Simulation summary

TiNbRu2 (P4/mmm) | PBEsol | orientation-averaged ρλ product 9.798 10⁻¹⁶ Ω m² | basal-plane ρλ 9.016 10⁻¹⁶ Ω m² | ρλ along the c-axis 11.85 10⁻¹⁶ Ω m² | isotropic Poisson ratio (VRH) 0.335 | polycrystalline longitudinal elastic wave velocity v_l 6.160 km s⁻¹ | polycrystalline shear wave velocity 3.067 km s⁻¹
AlPtRuNb (P4mm) | PBEsol | orientation-averaged ρλ product 8.903 10⁻¹⁶ Ω m² | basal-plane ρλ 8.365 10⁻¹⁶ Ω m² | ρλ along the c-axis 10.22 10⁻¹⁶ Ω m² | isotropic Poisson ratio (VRH) 0.326 | polycrystalline longitudinal elastic wave velocity v_l 5.430 km s⁻¹ | polycrystalline shear wave velocity 2.759 km s⁻¹
VTiC₂ (P4/mmm) | PBEsol | orientation-averaged ρλ product 9.377 10⁻¹⁶ Ω m² | basal-plane ρλ 10.15 10⁻¹⁶ Ω m² | ρλ along the c-axis 8.133 10⁻¹⁶ Ω m² | isotropic Poisson ratio (VRH) 0.206 | polycrystalline longitudinal elastic wave velocity v_l 10.32 km s⁻¹ | polycrystalline shear wave velocity 6.278 km s⁻¹
VTaC₂ (P6̄m2) | r2SCAN | orientation-averaged ρλ product 7.034 10⁻¹⁶ Ω m² | basal-plane ρλ 5.625 10⁻¹⁶ Ω m² | ρλ along the c-axis 14.09 10⁻¹⁶ Ω m² | isotropic Poisson ratio (VRH) 0.326 | polycrystalline longitudinal elastic wave velocity v_l 6.638 km s⁻¹ | polycrystalline shear wave velocity 3.373 km s⁻¹
WTaC (P3m1) | r2SCAN | orientation-averaged ρλ product 11.05 10⁻¹⁶ Ω m² | basal-plane ρλ 11.60 10⁻¹⁶ Ω m² | ρλ along the c-axis 10.11 10⁻¹⁶ Ω m² | isotropic Poisson ratio (VRH) 0.258 | polycrystalline longitudinal elastic wave velocity v_l 5.774 km s⁻¹ | polycrystalline shear wave velocity 3.298 km s⁻¹
Hf₂CP (P3̄m1) | r2SCAN | orientation-averaged ρλ product 15.39 10⁻¹⁶ Ω m² | basal-plane ρλ 14.12 10⁻¹⁶ Ω m² | ρλ along the c-axis 18.77 10⁻¹⁶ Ω m² | isotropic Poisson ratio (VRH) 0.296 | polycrystalline longitudinal elastic wave velocity v_l 5.214 km s⁻¹ | polycrystalline shear wave velocity 2.808 km s⁻¹
SnIr (P6₃/mmc), lattice fixed to that of AuSn | PBEsol | orientation-averaged ρλ product 12.23 10⁻¹⁶ Ω m² | basal-plane ρλ 11.84 10⁻¹⁶ Ω m² | ρλ along the c-axis 13.11 10⁻¹⁶ Ω m²
TaW2 (I4/mmm) | PBEsol | orientation-averaged ρλ product 9.646 10⁻¹⁶ Ω m² | basal-plane ρλ 9.191 10⁻¹⁶ Ω m² | ρλ along the c-axis 10.71 10⁻¹⁶ Ω m² | isotropic Poisson ratio (VRH) 0.303 | polycrystalline longitudinal elastic wave velocity v_l 4.930 km s⁻¹ | polycrystalline shear wave velocity 2.623 km s⁻¹
AlB2-type TaB₂ (P6/mmm) | PBEsol | orientation-averaged ρλ product 5.703 10⁻¹⁶ Ω m² | basal-plane ρλ 5.777 10⁻¹⁶ Ω m² | ρλ along the c-axis 5.559 10⁻¹⁶ Ω m² | isotropic Poisson ratio (VRH) 0.224 | polycrystalline longitudinal elastic wave velocity v_l 6.989 km s⁻¹ | polycrystalline shear wave velocity 4.168 km s⁻¹
NiAs-type PtSb (P6₃/mmc) | PBEsol | orientation-averaged ρλ product 10.52 10⁻¹⁶ Ω m² | basal-plane ρλ 10.16 10⁻¹⁶ Ω m² | ρλ along the c-axis 11.34 10⁻¹⁶ Ω m² | isotropic Poisson ratio (VRH) 0.385 | polycrystalline longitudinal elastic wave velocity v_l 3.841 km s⁻¹ | polycrystalline shear wave velocity 1.662 km s⁻¹
TiHfCN (P4/mmm) | r2SCAN | orientation-averaged ρλ product 10.27 10⁻¹⁶ Ω m² | basal-plane ρλ 10.45 10⁻¹⁶ Ω m² | ρλ along the c-axis 9.943 10⁻¹⁶ Ω m² | isotropic Poisson ratio (VRH) 0.200 | polycrystalline longitudinal elastic wave velocity v_l 7.511 km s⁻¹ | polycrystalline shear wave velocity 4.598 km s⁻¹ [experimental value: TiHfCN (alloy, Fm-3m): Poisson's ratio 0.21 (sound velocity)]
TiCuAg₂ (P3m1) | PBEsol | orientation-averaged ρλ product 11.86 10⁻¹⁶ Ω m² | basal-plane ρλ 8.951 10⁻¹⁶ Ω m² | ρλ along the c-axis 33.83 10⁻¹⁶ Ω m² | isotropic Poisson ratio (VRH) 0.385 | polycrystalline longitudinal elastic wave velocity v_l 4.338 km s⁻¹ | polycrystalline shear wave velocity 1.878 km s⁻¹
VMoC (P3m1) | r2SCAN | orientation-averaged ρλ product 9.439 10⁻¹⁶ Ω m² | basal-plane ρλ 10.36 10⁻¹⁶ Ω m² | ρλ along the c-axis 8.010 10⁻¹⁶ Ω m² | isotropic Poisson ratio (VRH) 0.254 | polycrystalline longitudinal elastic wave velocity v_l 7.818 km s⁻¹ | polycrystalline shear wave velocity 4.487 km s⁻¹
W₂Ti (I4/mmm) | PBEsol | orientation-averaged ρλ product 6.669 10⁻¹⁶ Ω m² | basal-plane ρλ 5.444 10⁻¹⁶ Ω m² | ρλ along the c-axis 12.13 10⁻¹⁶ Ω m² | isotropic Poisson ratio (VRH) 0.370 | polycrystalline longitudinal elastic wave velocity v_l 4.622 km s⁻¹ | polycrystalline shear wave velocity 2.096 km s⁻¹
WZrN (P3m1) | PBEsol | orientation-averaged ρλ product 13.34 10⁻¹⁶ Ω m² | basal-plane ρλ 13.74 10⁻¹⁶ Ω m² | ρλ along the c-axis 12.60 10⁻¹⁶ Ω m² | isotropic Poisson ratio (VRH) 0.284 | polycrystalline longitudinal elastic wave velocity v_l 5.950 km s⁻¹ | polycrystalline shear wave velocity 3.265 km s⁻¹
Ag₂RhIr (P3m1) | r2SCAN | orientation-averaged ρλ product 8.079 10⁻¹⁶ Ω m² | basal-plane ρλ 6.666 10⁻¹⁶ Ω m² | ρλ along the c-axis 14.03 10⁻¹⁶ Ω m² | isotropic Poisson ratio (VRH) 0.334 | polycrystalline longitudinal elastic wave velocity v_l 4.417 km s⁻¹ | polycrystalline shear wave velocity 2.204 km s⁻¹